iron diboride (FeB2) (space group No. 194)
functional: PBEsol
remark: without LO-TO splitting
highest phonon wavenumber at q = 0 (without LO–TO splitting): 772 cm-1

Nb2Ni4Al3Ge3 (space group No. 139), at a pressure of 20 GPa
functional: PBEsol
remark: without LO-TO splitting
highest phonon wavenumber at q = 0 (without LO–TO splitting): 388 cm-1

antifluorite lithium telluride, biaxially strained by -1.5% in the (001) plane
functional: LC-ωPBE
remark: without LO-TO splitting
highest phonon wavenumber at q = 0 (without LO–TO splitting): 333 cm-1

SrHgSi (space group P63/mmc), +2.4% uniaxial strain along [0001], other dimensions held
functional: SOGGA
remark: without LO-TO splitting
highest phonon wavenumber at q = 0 (without LO–TO splitting): 268 cm-1

ScSnSbTe4 (space group No. 160), -1% strain applied along the [0001] axis
functional: rVV10
remark: without LO-TO splitting
highest phonon wavenumber at q = 0 (without LO–TO splitting): 211 cm-1

BaIrF6 (space group R-3m)
functional: LDA
remark: without LO-TO splitting
highest phonon wavenumber at q = 0 (without LO–TO splitting): 652 cm-1

Ni8Ga (space group No. 139)
functional: PET-OMat-S (machine-learned potential)
remark: without LO-TO splitting
highest phonon wavenumber at q = 0 (without LO–TO splitting): 265 cm-1

IrN2 (space group P21/c), -1.5% uniaxial strain along [100]
functional: B3LYP+SOC
remark: without LO-TO splitting
highest phonon wavenumber at q = 0 (without LO–TO splitting): 927 cm-1

YNiZn4 (space group No. 160)
functional: SevenNet-l3i5 (machine-learned potential)
remark: without LO-TO splitting
highest phonon wavenumber at q = 0 (without LO–TO splitting): 282 cm-1

ordered Mg0.25Cd0.5Hg0.25S0.25Se0.75 (space group No. 6)
functional: r²SCAN
remark: without LO-TO splitting
highest phonon wavenumber at q = 0 (without LO–TO splitting): 314 cm-1

Mo3Co (space group No. 65)
functional: PBEsol
remark: without LO-TO splitting
highest phonon wavenumber at q = 0 (without LO–TO splitting): 279 cm-1

3R-silver gallium oxide
functional: PBEsol
remark: without LO-TO splitting
highest phonon wavenumber at q = 0 (without LO–TO splitting): 653 cm-1
experiment: highest zone-centre phonon = 674 cm⁻¹ (3-layer polytype, powder, Raman)

CaPbF6 (space group Fm-3m), at 2 GPa
functional: PBEsol
remark: without LO-TO splitting
highest phonon wavenumber at q = 0 (without LO–TO splitting): 588 cm-1

TaIrAuNi (space group I-4m2)
functional: HSE06
remark: without LO-TO splitting
highest phonon wavenumber at q = 0 (without LO–TO splitting): 202 cm-1

NaGaSnO4 (space group No. 82)
functional: PET-OMAD-S (machine-learned potential)
remark: without LO-TO splitting
highest phonon wavenumber at q = 0 (without LO–TO splitting): 738 cm-1

Mg2CdO3 (space group No. 71)
functional: r²SCAN
remark: without LO-TO splitting
highest phonon wavenumber at q = 0 (without LO–TO splitting): 527 cm-1

SiH3I (space group No. 31), at a pressure of 4.5 GPa
functional: CHGNet 0.3.0+D3(BJ) (machine-learned potential)
remark: without LO-TO splitting
highest phonon wavenumber at q = 0 (without LO–TO splitting): 2431 cm-1

L11 CuNi (space group No. 166)
functional: CHGNet 0.3.0 (machine-learned potential)
remark: without LO-TO splitting
highest phonon wavenumber at q = 0 (without LO–TO splitting): 229 cm-1

HgAg2SiS4 (space group I-42m)
functional: r²SCAN
remark: without LO-TO splitting
highest phonon wavenumber at q = 0 (without LO–TO splitting): 504 cm-1

Cd3HgSn4S4 (space group Cm), +1% uniaxial strain along [001]
functional: PBEsol
remark: without LO-TO splitting
highest phonon wavenumber at q = 0 (without LO–TO splitting): 245 cm-1

Cs4Cu3Ag (space group No. 25)
functional: PBEsol
remark: without LO-TO splitting
highest phonon wavenumber at q = 0 (without LO–TO splitting): 222 cm-1

ZrV4W (space group No. 216), at a pressure of 9 GPa
functional: PBEsol
remark: without LO-TO splitting
highest phonon wavenumber at q = 0 (without LO–TO splitting): 383 cm-1

ReRh2 (space group Cmcm), +2% biaxial strain in the (010) plane, other dimensions held
functional: r²SCAN
remark: without LO-TO splitting
highest phonon wavenumber at q = 0 (without LO–TO splitting): 230 cm-1

C2BrNO (space group No. 2)
functional: HSE06+D3
remark: without LO-TO splitting
highest phonon wavenumber at q = 0 (without LO–TO splitting): 2382 cm-1

ordered In0.25Ga0.75P0.75Sb0.25 (space group No. 6), +6.75% shear deformation between [010] and [100]
functional: HSE06
remark: without LO-TO splitting
highest phonon wavenumber at q = 0 (without LO–TO splitting): 350 cm-1

CsCuSe (space group Cmcm)
functional: AM05
remark: doubtful: it relaxed to a cell whose proportions differ from the given one's by over 8%; without LO-TO splitting
highest phonon wavenumber at q = 0 (without LO–TO splitting): 338 cm-1

MgCu4P2 (space group No. 136)
functional: PBEsol
remark: without LO-TO splitting
highest phonon wavenumber at q = 0 (without LO–TO splitting): 370 cm-1

YbRu2P2 (space group No. 139)
functional: PET-OMat-S (machine-learned potential)
remark: without LO-TO splitting
highest phonon wavenumber at q = 0 (without LO–TO splitting): 449 cm-1

Bi2STeBr2 (space group No. 156), cell parameters taken from Bi2STeCl2
functional: rVV10
remark: without LO-TO splitting
highest phonon wavenumber at q = 0 (without LO–TO splitting): 237 cm-1

ordered K0.5Na1.5PtH2 (space group No. 115)
functional: WC
remark: without LO-TO splitting
highest phonon wavenumber at q = 0 (without LO–TO splitting): 2020 cm-1

scheelite-type hafnium silicate, biaxially strained by -1.2% in the (110) plane
functional: PBEsol
remark: without LO-TO splitting
highest phonon wavenumber at q = 0 (without LO–TO splitting): 899 cm-1
experiment: unstrained HfSiO4 (I41/amd): highest zone-centre phonon = 1018 cm⁻¹ (Raman spectroscopy)

Rb2ThBr2I4 (space group No. 12), cell parameters taken from Cs2ThBr2I4
functional: r²SCAN
remark: without LO-TO splitting
highest phonon wavenumber at q = 0 (without LO–TO splitting): 185 cm-1